| crystal | symmetry | case | method | remark | result | observed |
|---|---|---|---|---|---|---|
| rock-salt HfN | Fm-3m | - | DFT-r2SCAN | - | average volume per atom 11.5 Å^3/atom | volume 11.53 Å³/atom (diffraction) |
| Ga2AlN3 | I-4m2 | +0.5% biaxial strain in the (001) plane | DFT-PBEsol | - | calculated min. direct gap 2.378 eV | Ga2AlN3 (alloy, P63mc): band gap 4.09 eV (film, photoluminescence peak) |
| α-magnesium antimonide | - | -3% isotropic strain within the (0001) plane | DFT-PBE | - | elastic strain energy 15.68 meV/atom; mean in-plane normal stress in the tension-positive convention -3.282 GPa | - |
| InAlP2 | P3m1 | - | DFT-PBEsol | - | harmonic mean of the directional hole effective masses 0.294 m0; Voigt–Reuss–Hill shear modulus 37.10 GPa; VRH Young's modulus 95.68 GPa; elastic stiffness coefficient c<sub>11</sub> 128.8 GPa; elastic stiffness coefficient c<sub>12</sub> 53.98 GPa | - |
| hexagonal diamond Si | P63/mmc | - | DFT-PBEsol | - | lattice parameter along the a axis 3.827 angstrom; lattice parameter c 6.324 angstrom; crystal density 2.326 g/cm3; mean nearest-neighbour distance 2.348 angstrom; shortest Si nearest-neighbour distance 2.348 angstrom; distance from silicon to the furthest atom in its first coordination sphere 2.366 angstrom | a = 3.8, c = 6.28 Å (Si(IV), hexagonal hP4, 293 K, metastable phase); Si (Fd-3m): density 2.3283 g/cm³ (293 K) |
| InGa<sub>3</sub>Sb<sub>4</sub> | P-43m | - | HSEsol | doubtful: it includes the strain energy of another functional's geometry | E<sub>mix</sub> (ref. GaSb and InSb, both F-43m) 15.18 meV/atom | - |
| half-Heusler TiNiGe | - | - | DFT (LDA) | - | calculated min. direct gap 1.352 eV | - |
| NiAs-type ScTe | P63/mmc | - | r2SCAN+rVV10 | - | N(E) within ~0.2 eV of E<sub>F</sub> 0.691 states/eV per atom; average Fermi velocity 3.516 10⁵ m/s | - |